Compound	Space group	Case	Functional	Remark	Result	lab value
ordered GaP$_{0.75}$As$_{0.25}$	Cm, #8	-	PBE	-	unit-cell edge length a 13.04 angstrom; lattice parameter b 3.936 angstrom; unit-cell parameter c 6.812 angstrom; density ρ 4.308 g cm⁻³; mean nearest-neighbor separation 2.392 angstrom; β (conventional cell) 100.1 deg	-
SnSiO4	P21	+0.5% biaxial strain in the (010) plane	PBEsol	-	volume 14.8 A^3/atom	-
LuSbPNF$_{2}$	Pm, #6	+2.4% biaxial strain parallel to (010)	PBE	-	maximum distance from Lu to its first-shell neighbors 2.265 angstrom; strain component in the direction normal to (010) -0.977 %	-
NiAs-type chromium(II) telluride	-	-1% biaxial strain parallel to (0001)	PBEsol	-	volume 20.5 A^3/atom	unstrained CrTe (P63/mmc): volume 21.31 Å³/atom (diffraction)
ordered SrGa$_{1.5}$Al$_{2.5}$	P2, #3	-3.6% uniaxial deformation along [001], cell otherwise fixed	optB88-vdW	-	density of states N(E) averaged over approximately E$_{F}$ ± 0.2 eV 0.209 states/eV per atom	-
ordered HfS$_{1.2}$Se$_{0.8}$	P3m1, #156	+2% biaxial strain parallel to (0001)	PBE+D3(BJ)	-	unit-cell edge length a 3.723 angstrom; unit-cell parameter c 29.14 angstrom; density ρ 6.650 g cm⁻³; mean nearest-neighbor separation 2.599 angstrom; min. S–1NN distance 2.552 angstrom; maximum distance from S to its first-shell neighbors 2.567 angstrom	-
ordered Ge$_{0.5}$Sn$_{0.5}$O	P4mm, #99	-	LDA	-	volume 15.1 A^3/atom	-
BAl2N3	P3m1	at 12 GPa	WC	-	volume 8.6 A^3/atom	-
Au$_{2}$P	Fd$\bar{3}$m, #227	-	PBEsol	-	volume 18.3 A^3/atom	-
Ruddlesden–Popper Li$_{2}$SrNb$_{2}$O$_{7}$	I4/mmm, #139	-3% biaxial strain parallel to (001)	PBEsol	doubtful: the differences between the cells may be largely numerical noise or rounding	harmonic average of the effective mass of holes over crystal directions 1.701 m_e	-
VNbCN	P4/mmm, #123	-	PBEsol	-	volume 9.8 A^3/atom	-
NbW$_{3}$CN$_{3}$	Cm, #8	+3% biaxial strain parallel to (001)	LDA	-	density of states N(E) averaged over approximately E$_{F}$ ± 0.2 eV 0.390 states/eV per atom	-